Simulation summary

We ran HSE06 on CsKRbAu₃As₂ (space group R3m, rhombohedral) (1/1 superlattice) and found that its theoretical electronic band gap is 1.79 eV.
We ran r²SCAN on NaAgCdSeS (space group P3m1, trigonal) (3/3 superlattice) and found that its ρ is 5.150 g/cm³, its average nearest-neighbor distance ⟨dNN⟩ is 2.696 Å, its a-axis length is 4.302 Å, its unit cell dimension c is 21.39 Å, its average distance from Se to its 7 nearest neighbors is 2.834 Å and its average distance from S to its 7 nearest neighbors is 2.823 Å.
We ran WC on NbTaAl (space group P6₃/mmc, hexagonal) and found that its DOS within ~0.4 eV of EF is 0.733 states/eV per atom.
We ran PBEsol on Cr₄CoNiB₄ (space group Pmmn, orthorhombic) (2/2 superlattice) and found that its DOS within ~0.4 eV of EF is 0.690 states/eV per atom.
When Fe3Cd (space group Pm-3n) is calculated with MACE-MPA-0 (machine-learned potential), the volume per atom is 14.0 Å³ per atom.
We ran PBEsol+SOC on Fe₂Co₄AlGa (space group P4/mmm, tetragonal) (1/1 superlattice) and found that its total magnetic moment per atom is 1.24 Bohr magnetons per atom.
When Pd₄NiCu₃ (space group P4/mmm, tetragonal) is calculated with PBEsol, the C44 is 119.2 GPa, the VRH Poisson's ratio is 0.384, the polycrystalline longitudinal sound velocity is 4.833 km s⁻¹, the polycrystalline transverse sound velocity is 2.097 km s⁻¹ and the θD from elastic constants is 300.6 K.
When ScGaN2 (space group Pmc21) is calculated with r²SCAN, the median ħω of optical transitions is 6.480 eV.
We ran r²SCAN on CuTlSe2 (space group I-42d) and found that its volume per atom is 25.7 Å³ per atom. Measurements on CuTlSe2 (I-42d) find a volume of 24.81 Å³/atom (diffraction).
We ran PBEsol on Ti₂GaN (space group P6₃/mmc, hexagonal) and found that its DOS within ~0.4 eV of EF is 0.428 states/eV per atom.
We ran PET-OMat-S (machine-learned potential) on HfFeIrAl (space group F4̄3m, cubic) and found that its bulk modulus is 195 GPa.
When Ti₂Si (space group I4/mcm, tetragonal) is calculated with PET-MAD-S 1.6 (machine-learned potential), the formation energy per atom is -0.71 eV per atom.